{"formula": "As4 In5 P1", "sg": "Cm, #8", "case": "Va_{In}× defect (site 4 of 5), 30-atom cell", "xc": "LDA", "calculated energy gap between occupied and unoccupied states [eV]": 0.000}
{"formula": "zirconium titanium nitride ZrTiN2", "sg": "R-3m, #166", "case": "(10-10) surface plane, 3.6 Å film", "xc": "PBEsol", "remark": "doubtful: it includes the strain energy of another functional's geometry", "γ_surf [J/m2]": 3.00}
{"formula": "magnesium germanium nitride (MgGeN2)", "sg": "R3m, #160", "case": "N_{i}× defect, 28-atom cell", "xc": "HSE06", "calculated energy gap between occupied and unoccupied states [eV]": 1.464, "total spin moment per cell [μ_B]": 1, "maximum local spin moment [μ_B]": 0.331}
{"formula": "tantalum niobium nitride TaNb2N3", "sg": "Amm2, #38", "case": "(010) surface plane, 8.8 Å film", "xc": "PBEsol", "workfunction [eV]": 4.25}
{"formula": "Nb1 S2 Se2 W1", "sg": "P3m1, #156", "case": "Va_{W}× defect, 24-atom cell", "xc": "GFN1-xTB (tight binding)", "density of states within about 0.4 eV of the Fermi energy [states/eV per atom]": 0.817}
{"formula": "titanium chromium chloride TiCrCl6", "sg": "C2, #5", "case": "nanosheet, 2 layers", "xc": "rev-vdW-DF2", "remark": "doubtful: the gap is so narrow that the bands may be crossed or inverted", "calculated energy band gap [eV]": 0.08}
{"formula": "Ge1 O4 Si1(100)", "sg": "Pmn2_1, #31", "case": "8.3 Å film", "xc": "PBEsol", "mean distance to the closest neighbouring atom [Å]": 1.753, "film thickness measured between the outermost atomic centers [Å]": 7.545, "minimum distance between any two atoms [Å]": 1.659}
{"formula": "intermetallic Zr3Ga2(100)", "sg": "P4/mbm, #127", "case": "10.9 Å film", "xc": "LDA", "remark": "doubtful: it includes the strain energy of another functional's geometry", "γ_surf [J/m2]": 2.30}
{"formula": "barium iron fluoride BaFeF4", "sg": "Cmc2_1, #36", "case": "Cu_{Fe} defect, 1 in 4", "xc": "PBE", "remark": "doubtful", "unit-cell edge length b [Å]": 15.01}
{"formula": "lanthanum dihydride (LaH2)", "case": "(111) surface slab, about 10 Å thick", "xc": "PBE", "density of states within about 0.2 eV of the Fermi energy [states/eV per atom]": 0.201}
{"formula": "Ge3CSi16", "sg": "P1", "xc": "PBE", "theoretical density [g cm⁻³]": 2.869, "mean distance to the closest neighbouring atom [Å]": 2.261, "lattice parameter a [Å]": 6.600, "unit-cell edge length b [Å]": 7.650, "unit-cell edge length c [Å]": 8.528, "average bond length from Ge to its 4 closest atoms [Å]": 2.413}
{"formula": "cubic silver oxide", "sg": "Pn-3m, #224", "observed": "band gap = 1.2 eV (approximate value)", "xc": "HSE06", "calculated energy band gap [eV]": 1.18}
{"formula": "orthorhombic zinc silicon nitride", "sg": "Pna2_1, #33", "observed": "a = 5.246, b = 6.28, c = 5.022 Å (powder XRD, on the paper's own axes)", "xc": "LDA", "theoretical density [g cm⁻³]": 5.016, "mean distance to the closest neighbouring atom [Å]": 1.803, "lattice parameter a [Å]": 5.207, "unit-cell edge length b [Å]": 6.186, "unit-cell edge length c [Å]": 4.995, "average bond length from Si to its 4 closest atoms [Å]": 1.743}
{"formula": "intermetallic WMo", "sg": "Pmmm, #47", "xc": "PW91", "density of states within about 0.2 eV of the Fermi energy [states/eV per atom]": 0.528}
{"formula": "Ge3 N8 Si3", "sg": "P-6, #174", "case": "Al_{Ge} defect, 8.33% Al", "xc": "r2SCAN+rVV10", "remark": "doubtful: the moment doesn't fit the electron count, so bands are partly filled on this k-mesh", "calculated widest DOS gap near the Fermi level EF [eV]": 3.567, "calculated energy gap between occupied and unoccupied states [eV]": 0.000}
{"formula": "intermetallic Ca3La3CdPb", "sg": "R-3m, #166", "xc": "SevenNet-l3i5 (machine-learned potential)", "remark": "doubtful: the cell and its end members may not have kept one structure", "mixing energy relative to Ca3La3Pb2 and Ca3La3Cd2 in the R-3m structure [meV per atom]": -4.274}